Computed values

PdNiAuGe (P3m1), on the lattice of AuNiPdSn
functional: DFT (PBEsol)
remark: doubtful
DOS within ~0.2 eV of E_F: 0.539 states/eV per atom
average Fermi velocity: 4.022 10⁵ m/s

chalcopyrite AlAgSe₂, -3% biaxial strain in the (110) plane
functional: DFT (PBE)
cell volume per atom: 24 Å³ per atom
measured: unstrained AlAgSe2 (I-42d): volume 23.83 Å³/atom (diffraction)

Ca4P2O (I4/mmm)
functional: PET-OMAD-S (machine-learned potential)
cell volume per atom: 21 Å³ per atom

SnMgO2 (Cm)
functional: PBE+D3(BJ)
theoretical density: 4.274 g/cm3
average nearest-neighbor distance ⟨d_NN⟩: 2.055 Å
a-axis length: 14.25 Å
unit-cell edge length b: 5.438 Å
c: 5.339 Å
cell angle beta (conventional cell): 99.46 deg

Ga₂Fe₃Nb₃C₂ (P4̄m2)
functional: DFT (PBE)
DOS within ~0.2 eV of E_F: 0.710 states/eV per atom
spin polarization P close to the Fermi level: -49.34 %
largest local magnetic moment (spin contribution): 2.044 μB

hexagonal Li₃P (P6₃/mmc), +3% biaxial strain in the (0001) plane, other dimensions held
functional: PBE+D3
energy relative to the unstrained structure: 9.836 meV atom⁻¹
mean biaxial stress (tension positive): 3.528 GPa

SbVO₄ (Cmmm)
functional: revPBE
net spin moment: 0.3 μ_B/atom

LaSc2LuO6 (R3)
functional: DFT (PBEsol)
remark: doubtful
average nearest-neighbor distance at the 6-coordinate Lu site: 2.246 Å